Simulation summary

1. silver(I) telluride in I4/mmm: r²SCAN bulk modulus 55 GPa; vs experimental value: Ag2Te (monoclinic beta-Ag2Te, P21/c): bulk modulus 66.48 GPa (powder, 300 K, high-pressure XRD)
2. β-cobalt metal: EAM (force field) bulk modulus 176 GPa; vs experimental value: bulk modulus 187 GPa (fcc)
3. Zr$_2$MoN$_3$ in P$\bar{3}$m1: PET-OMat-S (machine-learned potential) bulk modulus 250 GPa
4. In$_3$AlN$_4$ in P3m1: GGA-PBEsol bulk modulus 148 GPa
5. PbAl$_2$SnO$_6$ in P4/mmm: GGA-PBE bulk modulus 164 GPa
6. SnPtS$_4$ in P2/m: PET-OMat-S+D3(BJ) (machine-learned potential) bulk modulus 48 GPa
7. CdZnO2 in R-3m: r²SCAN bulk modulus 168 GPa
8. In2GaSb3 in I-4m2: GGA-PBEsol bulk modulus 45 GPa
9. NiBe$_3$ in Pm$\bar{3}$m: GGA-PBEsol bulk modulus 160 GPa
10. MgCdSSe in Pmm2: revPBE bulk modulus 45 GPa
11. HgMnTe2 in P-4m2: PET-OMat-S (machine-learned potential) (remark: not the ground state) bulk modulus 36 GPa
12. Fe$_3$Ni$_2$ in Fmmm: MACE-MPA-0 (machine-learned potential) bulk modulus 189 GPa; vs experimental value: Fe0.60Ni0.40 (alloy, Fm-3m): bulk modulus 129 GPa (paramagnetic-state modulus)
13. InGa$_3$Al$_2$P$_6$ in P3m1: GGA-PBE bulk modulus 75 GPa
14. ZrCu$_2$Ag in Fm$\bar{3}$m: MACE-MPA-0 (machine-learned potential) bulk modulus 113 GPa
15. In$_2$Ga$_3$AuBi$_6$ in P3m1: PET-OMAD-S (machine-learned potential) bulk modulus 39 GPa
16. Cu$_5$Pt$_3$ in P$\bar{6}$m2: EAM (force field) bulk modulus 173 GPa
17. cubic barium difluoride in Fm$\bar{3}$m: SevenNet-0 (machine-learned potential) bulk modulus 62 GPa; vs experimental value: bulk modulus 55.52 GPa (fluorite, single crystal, 295 K, adiabatic, from single-crystal constants, ultrasonic pulse)
18. In$_5$Ga$_3$N$_8$ in P$\bar{4}$: GFN1-xTB (tight binding) bulk modulus 85 GPa
19. AgLi in Pm-3m, on the lattice of AgMg: PET-OMat-S (machine-learned potential) bulk modulus 21 GPa
20. Cu$_2$NF in P$\bar{4}$m2: revPBE bulk modulus 89 GPa
21. CdAl$_2$SnO$_6$ in P$\bar{3}$m1: rev-vdW-DF2 bulk modulus 92 GPa
22. Co2Ni3Si10 in I4/mmm: MACE-MPA-0 (machine-learned potential) bulk modulus 186 GPa
23. diamond cubic elemental silicon: r²SCAN bulk modulus 98 GPa; vs experimental value: bulk modulus 98 GPa (isothermal)
24. Hg6S5Se in P3m1: GGA-PBEsol bulk modulus 58 GPa